r²SCAN+rVV10 run on NbSi (space group Cmcm), (112) surface plane finished: surface energy γ = 2.04 J m-2
DFT (r2SCAN) run on Ba24Sc23SbO60 (space group Pm) finished: density ρ = 5.31 g/cm³, ΔE vs. competing phases = 28 meV per atom, cohesive energy (E_coh) = 6.28 eV/atom
r²SCAN+rVV10, against HSE06's band edges run on Ag2S3 (space group Fdd2), Sn on S's site finished: acceptor CTL w.r.t. VBM = 0.83 eV, depth ΔE of the deepest defect level from the closer of Ec and Ev = 0.83 eV, defect emission peak energy = 0.69 eV, classical barrier for nonradiative carrier capture = 0.63 eV
r²SCANh run on Sn8TaNb7O28 (space group Cm) finished: calculated Eg (with SOC) = 2.52 eV, density ρ = 5.94 g/cm³, ΔE vs. competing phases = 113 meV per atom
DFT (r2SCAN) run on RuRh3 (space group Pm-3m) finished: shear modulus = 181 GPa, Young's modulus E = 451 GPa
DFT (r2SCAN) run on Zr3O2 (space group R-3c), (10-10) surface plane finished: electron work function = 3.32 eV
DFT (r2SCAN) run on BaPtGaSn2 (space group I4mm), (112) surface plane (remark: on the Ga side of (112), O next to Ba and Ga, H to Pt) finished: Ea(H2O* dissociation, r2SCAN) = 0.67 eV, r2SCAN activation energy for H2O dissociation from the gas phase = 0.08 eV, energy of dissociatively adsorbed H2O with adjacent fragments, using the r²SCAN functional = -0.78 eV, TS energy for H2O bond scission calculated with the r2SCAN meta-GGA = 0.077 eV
r²SCAN+rVV10 run on delta-Sb2Te, (01-11) surface plane finished: surface energy γ = 0.47 J m-2
DFT (r2SCAN) run on La2Ni2Si (space group Immm) finished: density ρ = 7.03 g/cm³, ΔE vs. competing phases = 48 meV per atom, cohesive energy (E_coh) = 4.90 eV/atom, density of states at the Fermi energy = 0.61 per eV per atom
DFT (r2SCAN) run on Ni5Ge3 (space group C2/c), (21-1) surface plane, non-spin-polarized finished: electron work function = 4.84 eV
DFT (r2SCAN) run on BaPt2P3 (space group P2_1/c), (001) surface plane finished: valence band maximum below the vacuum level = 3.84 eV
r²SCAN, against HSE06's band edges run on NiSi64 (space group R-3m), interstitial C atom (C_i) finished: acceptor CTL w.r.t. VBM = 0.81 eV, depth ΔE of the deepest defect level from the closer of Ec and Ev = 0.08 eV
DFT (r2SCAN) run on KZnScS3 (space group Cmcm), (110) surface plane finished: surface energy γ = 0.51 J m-2
DFT (r2SCAN) run on ordered inverse spinel dizinc stannate (space group P4_122) finished: shear modulus = 65 GPa, Young's modulus E = 172 GPa
DFT (r2SCAN) run on magnesium methanide (Mg2C) (space group Fm-3m) finished: cell volume per atom = 13.2 A^3/atom
DD-r²SCANH with spin-orbit coupling run on Li2SrSiO4 (space group P3121) finished: lowest direct band-to-band transition energy minus band gap in DD-r2SCANH = 0.21 eV
r²SCANh run on Zn8In8Al7BO32 (space group Fmm2) finished: calculated band gap = 3.15 eV
DFT (r2SCAN) run on europium (Eu) (space group Cmme) finished: magnetic moment per atom = 0.00 μ_B/atom
DFT (r2SCAN) run on Pt2BiSb (space group P-6m2) finished: bulk modulus = 127 GPa
DFT (r2SCAN) run on β-calcium tetraborate, (210) surface plane finished: surface energy γ = 1.21 J m-2
DFT (r2SCAN) run on W2MoMn3B4 (space group Amm2) finished: density ρ = 10.88 g/cm³, ΔE vs. competing phases = 17 meV per atom, cohesive energy (E_coh) = 6.01 eV/atom, density of states at the Fermi energy = 0.30 per eV per atom
DFT (r2SCAN) run on NdTa3O9 (space group P2_1/m) finished: cell volume per atom = 12.9 A^3/atom [measured: volume 12.79 Å³/atom (diffraction)]
DFT (r2SCAN) run on CoIr8 (space group I4/mmm), (301) surface plane finished: r²SCAN adsorption energy of H = -0.565 eV
DFT (r2SCAN) run on Cu2BeSiTe4 (space group I-4) finished: bulk modulus = 59 GPa